Simulation summary

[HSE] MoO2Cl2 (#9): calculated smallest valence-to-conduction band gap at the same k-point = 3.221 eV
[HSE] BaBF5(100) slab (#31), 5.0 Å thick: calculated smallest valence-to-conduction band gap at the same k-point = 9.005 eV
[HSE] Ag3AsSe4(100) slab (#31), 11.9 Å thick: calculated smallest valence-to-conduction band gap at the same k-point = 1.475 eV
[HSE] CdHgSSe(100) slab (#31), 4.2 Å thick: calculated smallest valence-to-conduction band gap at the same k-point = 2.655 eV
[GGA-PBEsol] HgZn2S3(010) slab (#43), 17.6 Å thick: calculated smallest valence-to-conduction band gap at the same k-point = 1.311 eV
[HISS] K2Pb2AsSb (P3m1), (11-20) surface, 8.8 Å film: calculated smallest valence-to-conduction band gap at the same k-point = 0.924 eV
[HSE06+D3] InSbS2Se (#11): calculated smallest valence-to-conduction band gap at the same k-point = 2.151 eV
[HSE] CoSb2-type RhP2(100) slab, 15.8 Å thick: calculated smallest valence-to-conduction band gap at the same k-point = 0.536 eV
[r2SCAN+D3(BJ)] BiIn3Te6 (P21/m), sheet, 2 layers: calculated smallest valence-to-conduction band gap at the same k-point = 0.628 eV
[HISS+SOC] RbSb2Se4(001) slab (#2), 9.3 Å thick: calculated smallest valence-to-conduction band gap at the same k-point = 2.619 eV
[HSE] KBiSSe(11-20) slab (#160), 4.2 Å thick: calculated smallest valence-to-conduction band gap at the same k-point = 3.000 eV
[HSE06@PBE] InGaSe2 (#156), sheet, 2 monolayers: calculated smallest valence-to-conduction band gap at the same k-point = 1.764 eV
[HISS+SOC] Sr2ZnO2I2 (#139), sheet, 2 monolayers: calculated smallest valence-to-conduction band gap at the same k-point = 4.350 eV, reciprocal of the direction-averaged inverse hole effective mass = 0.454 m0
[HSE] In4GaAs5 (I-4m2): calculated smallest valence-to-conduction band gap at the same k-point = 0.426 eV [experiment: Ga0.2In0.8As (alloy, F-43m): band gap 0.51 eV (film, 300 K, direct; epitaxial single crystal on (100) GaAs, n = 1e17-1e18 cm-3, electroreflectance)]
[HSE] RbY2TlS4 (#187): calculated smallest valence-to-conduction band gap at the same k-point = 3.689 eV
[r2SCAN+SOC] RaWF6(11-20) slab (#166), 3.8 Å thick (remark: doubtful: the gap is so narrow that the bands may be crossed or inverted): calculated smallest valence-to-conduction band gap at the same k-point = 0.153 eV
[HISS+SOC] wolframite-type GaNbO4(001) slab, 7.4 Å thick: calculated smallest valence-to-conduction band gap at the same k-point = 5.056 eV
[HSE] Cd4ZnS5(010) slab (#44), 10.2 Å thick: calculated smallest valence-to-conduction band gap at the same k-point = 2.694 eV
[GGA-PBEsol] pyroxene-type BiGaO3(001) slab, 14.9 Å thick: calculated smallest valence-to-conduction band gap at the same k-point = 1.895 eV
[HISS] LiAgC2 (P-6m2), (11-20) surface, 7.5 Å film: calculated smallest valence-to-conduction band gap at the same k-point = 2.614 eV
[HISS] Cs2SbOF5(100) slab (#107), 9.5 Å thick: calculated smallest valence-to-conduction band gap at the same k-point = 5.961 eV
[HISS] Cs3Rb2I5 (#12): calculated smallest valence-to-conduction band gap at the same k-point = 5.193 eV, reciprocal of the direction-averaged inverse hole effective mass = 1.317 m0
[EV93] HfPt2Se3Te3 (#8), sheet, 2 monolayers: calculated smallest valence-to-conduction band gap at the same k-point = 0.528 eV
[HSEsol] InSbS (C2/m), sheet, 2 layers: calculated smallest valence-to-conduction band gap at the same k-point = 2.064 eV
[HSE] Sc2S3 (#167): calculated smallest valence-to-conduction band gap at the same k-point = 2.812 eV [experiment: Sc2S3 (Fddd): band gap 2.8 eV]
[HSE] InAl3As4 (P3m1): calculated smallest valence-to-conduction band gap at the same k-point = 1.919 eV
[sX-LDA] B2PSb(11-20) slab (#160), 3.5 Å thick: calculated smallest valence-to-conduction band gap at the same k-point = 1.716 eV
[HSE] RbLiSnF6(11-20) slab (#149), 8.1 Å thick: calculated smallest valence-to-conduction band gap at the same k-point = 4.594 eV
[HSE] BaS3 (#41): calculated smallest valence-to-conduction band gap at the same k-point = 2.193 eV [experiment: BaS3 (P-421m): optical gap 2.6 eV (give or take 0.1, at room temperature, from a Tauc plot of transmittance, on a polycrystalline film)]
[HSEsol] HfSnPtSe6 (#8): calculated smallest valence-to-conduction band gap at the same k-point = 1.727 eV
[HISS] Zn5S2SeTe2 (I-4m2): calculated smallest valence-to-conduction band gap at the same k-point = 2.310 eV
[HISS] Na2CN2 (#12): calculated smallest valence-to-conduction band gap at the same k-point = 5.067 eV